Simulation summary

crystal  symmetry  case  method  remark  result  observed
Pb₂HfSr₃O₉  Cmmm  -  PBEsol  -  E_f -2.30 eV/atom  -
Ge2SSe  -  sheet, +1.2% biaxial strain in its plane  PBE  -  strain energy 1.478 meV per atom; avg. in-plane σ2D (tension > 0) 0.565 N/m  -
GeSiO4  Cmmm  -  HSE06@PBE  -  calculated band gap 4.63 eV  -
SnSSe  P3m1  uniaxially strained by +2.4% along [1-100]  PBE0@PBE  -  calculated band gap 1.82 eV  SnSSe (alloy, P-3m1): band gap 1.59 eV (nanostructure, diffuse reflectance)
SnAl₂CdO₆  P-3m1  under biaxial strain of +0.75% in the (0001) plane  r²SCAN+D3(BJ)  without LO-TO splitting  highest optical phonon frequency at Γ 916 cm⁻¹  -
B₂NAs  C2/m  with the lattice vectors of B₂NP  r2SCAN  -  calculated band gap 0.00 eV  -
CuBiSrS₃  Cmcm  -  PBE  doubtful: it includes the strain energy of another functional's geometry  E_f -0.89 eV/atom  -
Al₇PAs₆  Imm2  -  PBE  -  mh* (harmonic average over directions) 0.382 m_e  -
Ni3Fe  Pmmn  -  r2SCAN  doubtful: it includes the strain energy of another functional's geometry  E_f -0.09 eV/atom  -
germanium(IV) oxide  P6₄22  -  r2SCAN  -  E_f -1.68 eV/atom  GeO2 (phase not stated): formation enthalpy -580 kJ/mol (298 K)
Cd₂AsBr  P-6m2  -  r2SCAN  -  calculated band gap 0.00 eV  -
HfZr3O8  I-42m  +2% uniaxial strain along [110]  PET-MAD-S 1.6 (machine-learned potential)  -  volume 11.3 Å³ per atom  -